DFT results

vdW-DF-cx predicts that hexagonal VNi5 (P-62m) has a mean atomic volume of 10.7 Å^3/atom.
vdW-DF-cx predicts that PtCoO2 (R-3m) (+1.2% biaxial strain in the (0001) plane) has a mean atomic volume of 10.4 Å^3/atom.
PET-OMAD-S (machine-learned potential) gives rhombohedral MgO (R3m) a mean atomic volume of 12.0 Å^3/atom. Experimentally, MgO (Fm-3m) has a volume of 9.34 Å³/atom (296 K, diffraction).
optB88-vdW gives tetragonal HgZnC4N4S4 (I-4) (remark: doubtful: it relaxed to a cell whose proportions differ from the given one's by over 8%) a mean atomic volume of 18.9 Å^3/atom. When it is measured, the volume is 19.51 Å³/atom (293 K, diffraction).
rVV10 predicts that VMoS2Se2 (P-6m2) has a mean atomic volume of 19.5 Å^3/atom.
DFT-PBEsol predicts that FeB-type HfSi (Pnma) has a mean atomic volume of 16.7 Å^3/atom. Measurements on HfSi (Pnma) find a volume of 16.97 Å³/atom (diffraction).
AM05 predicts that cubic Cs2KMoCl6 (Fm-3m) has a mean atomic volume of 32.2 Å^3/atom.
HSE03 gives orthorhombic In2Ga2N3As (Pmm2) (biaxially strained by +3.6% in the (010) plane) a mean atomic volume of 16.6 Å^3/atom.
r²SCAN+SOC gives monoclinic Nb2Ta3 (C2/m) a mean atomic volume of 18.0 Å^3/atom.
r²SCAN+SOC predicts that tetragonal Hf3TiC4 (I4/mmm) has a mean atomic volume of 11.9 Å^3/atom.
DFT (LDA) predicts that cubic Sr3PCl3 (Pm-3m) has a mean atomic volume of 28.9 Å^3/atom.
HISS gives orthorhombic ZnHg3S4 (Amm2) a mean atomic volume of 25.1 Å^3/atom.
PET-MAD-S 1.6 (machine-learned potential) predicts that Ca2HfZrSb3P (Pm) has a mean atomic volume of 26.2 Å^3/atom.
DFT-HSE06 predicts that Ta4AlC2As (P-6m2) has a mean atomic volume of 14.2 Å^3/atom.
vdW-DF3-opt1 gives Ca3ZnN2O (P4/mmm) a mean atomic volume of 15.0 Å^3/atom.
DFT-HSE06 gives orthorhombic Al5Bi3Se3 (Pmm2) a mean atomic volume of 30.1 Å^3/atom.
DFT-PBEsol predicts that tetragonal ScAlN2 (I41/amd) (biaxially strained by -4.5% in the (110) plane) has a mean atomic volume of 9.3 Å^3/atom.
r²SCAN+D3(BJ) predicts that tetragonal CsNaCdTe2 (I-4m2) has a mean atomic volume of 35.7 Å^3/atom.
r²SCAN-L gives Ga2BAlN3As (Pm) a mean atomic volume of 11.9 Å^3/atom.
DFT-PBEsol gives tetragonal Nb2MoZn (P4/mmm) (uniaxially strained by -2.25% along [110]) a mean atomic volume of 15.9 Å^3/atom.
PET-OMat-S (machine-learned potential) gives orthorhombic Ga2AlSb2As (Imm2) a mean atomic volume of 27.8 Å^3/atom.
r²SCAN-L predicts that monoclinic Ta2Se3 (P21/m) has a mean atomic volume of 20.5 Å^3/atom.
DFT-PBEsol gives tetragonal Mg2NbAu3 (P4/mmm) a mean atomic volume of 17.1 Å^3/atom.
DFT-r2SCAN predicts that orthorhombic LaInOSe2 (Aem2) has a mean atomic volume of 23.2 Å^3/atom.